{"compound": "montroydite (mercury(II) oxide)", "system": "under uniaxial strain of +0.75% in the [100] direction", "method": "r2SCAN+D3(BJ)", "calculated E_gap [eV]": 1.34, "measured": "unstrained HgO (Pnma): band gap = 1.9 eV (powder)"}
{"compound": "NiLa2Sb", "space_group": "No. 62", "system": "under uniaxial strain of +1% in the [001] direction", "method": "PBEsol", "atomic volume [A^3/atom]": 26.6}
{"compound": "Ni4Ru5Nb3", "space_group": "No. 47", "system": "under biaxial strain of -1% in the (100) plane", "method": "WC", "D(E) averaged from about 0.4 eV below to about 0.4 eV above EF [states/eV per atom]": 0.845}
{"compound": "CsPbInBr5Cl", "space_group": "P1", "system": "at 3 GPa", "method": "PBEsol", "remark": "doubtful", "electron band mass [m_e]": 0.64}
{"compound": "InSc3O", "space_group": "No. 221", "method": "PBEsol", "D(E) averaged from about 0.2 eV below to about 0.2 eV above EF [states/eV per atom]": 0.633, "G_VRH [GPa]": 69.84, "isotropic Young's modulus in the Voigt–Reuss–Hill (VRH) scheme [GPa]": 172.4, "c11 [GPa]": 197.3, "c12 [GPa]": 63.59, "c44 [GPa]": 71.90}
{"compound": "Ga2In2N3As", "space_group": "No. 156", "method": "r2SCAN", "atomic volume [A^3/atom]": 16.1}
{"compound": "SnSiO4", "space_group": "Cmmm", "method": "rigid-ion Morse (force field)", "G_VRH [GPa]": 118.3, "isotropic Young's modulus in the Voigt–Reuss–Hill (VRH) scheme [GPa]": 308.1, "Poisson's ratio (Hill)": 0.302, "aggregate compressional wave velocity VP [km s⁻¹]": 8.488, "shear sound speed (polycrystalline) [km s⁻¹]": 4.521, "Debye temperature derived from elastic moduli [K]": 696.2}
{"compound": "AlFeOsTi", "space_group": "No. 216", "system": "under biaxial strain of +3.6% in the (001) plane", "method": "PBEsol", "atomic volume [A^3/atom]": 13.6}
{"compound": "UAg2F6", "space_group": "No. 189", "method": "HISS", "electron band mass [m_e]": 0.57}
{"compound": "CB4Cl6O", "space_group": "No. 160", "system": "+3% shear deformation between [11-20] and [0001]", "method": "LDA", "strain energy [meV/atom]": 0.212, "σ_shear [GPa]": 0.117}
{"compound": "PtZrGe", "space_group": "No. 62", "system": "under biaxial strain of -1% in the (001) plane", "method": "r2SCAN", "a [Å]": 6.627, "cell length b [Å]": 3.948, "c-axis lattice parameter [Å]": 7.758, "ρ [g/cc]": 11.74, "⟨dNN⟩ [Å]": 2.613, "d_min(Ge–first shell) [Å]": 2.537, "measured": "PtZrGe (Pnma): a = 6.658, b = 3.975, c = 7.665 Å (295 K, diffraction, on the paper's own axes)"}
{"compound": "Ni2LaS4", "space_group": "No. 88", "system": "non-spin-polarized", "method": "HSE06", "remark": "doubtful: it relaxed to a cell whose proportions differ from the given one's by over 8%", "atomic volume [A^3/atom]": 19.7}
{"compound": "WNb2ZrC4", "space_group": "No. 160", "method": "HSE12s", "D(E) averaged from about 0.2 eV below to about 0.2 eV above EF [states/eV per atom]": 0.257}
{"compound": "CdMg2S2Te", "space_group": "No. 156", "method": "MVS", "calculated E_gap [eV]": 0.53}
{"compound": "CoTaScSi2", "space_group": "No. 12", "method": "PET-OMat-S (machine-learned potential)", "remark": "without LO-TO splitting", "highest-frequency Γ mode without LO–TO splitting [1/cm]": 460}
{"compound": "Nb2BiKO6", "space_group": "No. 121", "method": "LDA", "remark": "doubtful: it includes the strain energy of another functional's geometry", "formation enthalpy [eV atom⁻¹]": -2.43}
{"compound": "CoGaF6", "space_group": "No. 148", "system": "under uniaxial strain of -1.5% in the [0001] direction", "method": "CHGNet 0.3.0 (machine-learned potential)", "strain energy [meV/atom]": 0.354, "σ_uniaxial (tensile > 0) [GPa]": -0.638}
{"compound": "IrF4", "space_group": "Fdd2", "system": "-0.5% biaxial strain in the (100) plane", "method": "PBEsol", "magnetic moment [μB/atom]": 0.20}
{"compound": "C8H4N2Se2", "space_group": "No. 14", "system": "constrained to the C8H4N2S2 lattice", "method": "LDA", "mh* (harmonic average over directions) [m_e]": 2.760}
{"compound": "SnPtU", "space_group": "No. 189", "system": "under uniaxial strain of +1.5% in the [1-100] direction", "method": "PBEsol", "remark": "doubtful", "d_min(Sn–first shell) [Å]": 2.763, "maximum distance from Sn to its first-shell neighbors [Å]": 2.800}
{"compound": "Ni2AuZn", "space_group": "I4/mmm", "system": "-2.25% biaxial strain in the (001) plane, other dimensions held", "method": "r2SCAN", "⟨dNN⟩ [Å]": 2.564, "d_min(Zn–first shell) [Å]": 2.564, "maximum distance from Zn to its first-shell neighbors [Å]": 2.652}
{"compound": "Ba3Sc2Cu2O5S2", "space_group": "I4/mmm", "system": "+1% biaxial strain in the (110) plane", "method": "r2SCAN", "a [Å]": 4.154, "c-axis lattice parameter [Å]": 27.47, "ρ [g/cc]": 5.418, "⟨dNN⟩ [Å]": 2.318, "d_min(Ba–first shell) [Å]": 2.700, "maximum distance from Ba to its first-shell neighbors [Å]": 3.088, "measured": "unstrained Ba3Sc2Cu2O5S2 (I4/mmm): a = 4.145, c = 27.124 Å (synchrotron powder XRD)"}
{"compound": "AlAuSr2", "space_group": "No. 38", "method": "rev-vdW-DF2", "formation enthalpy [eV atom⁻¹]": -0.50}
{"compound": "BeRb4AsP", "space_group": "No. 160", "method": "r2SCAN", "mh* (harmonic average over directions) [m_e]": 1.941}
{"compound": "Mg4BC", "space_group": "No. 164", "system": "P-3m1 configuration, 0% heteroatomic pairs", "method": "PBEsol", "atomic volume [A^3/atom]": 14.9}
{"compound": "cristobalite-type germania", "space_group": "No. 92", "method": "LDA", "mh* (harmonic average over directions) [m_e]": 2.373}
{"compound": "In2Ga2BaO7", "space_group": "No. 155", "method": "N12", "remark": "doubtful", "mh* (harmonic average over directions) [m_e]": 6.738}
{"compound": "AgCu3", "space_group": "No. 139", "method": "AM05", "formation enthalpy [eV atom⁻¹]": 0.10}
{"compound": "TaAs", "space_group": "Cmcm", "method": "PBEsol", "D(E) averaged from about 0.4 eV below to about 0.4 eV above EF [states/eV per atom]": 0.460, "G_VRH [GPa]": 98.31, "isotropic Young's modulus in the Voigt–Reuss–Hill (VRH) scheme [GPa]": 251.0, "Poisson's ratio (Hill)": 0.277, "aggregate compressional wave velocity VP [km s⁻¹]": 4.996, "shear sound speed (polycrystalline) [km s⁻¹]": 2.776}
{"compound": "Bi2UO6", "space_group": "No. 164", "method": "r2SCAN", "atomic volume [A^3/atom]": 13.9}
{"compound": "InSrBaSbO6", "space_group": "No. 216", "system": "constrained to the BaSrNiSbO6 lattice", "method": "LDA", "calculated E_gap [eV]": 2.44}
{"compound": "V4Ti3Nb2", "space_group": "No. 164", "system": "under biaxial strain of +2% in the (0001) plane", "method": "PBEsol", "atomic volume [A^3/atom]": 15.4}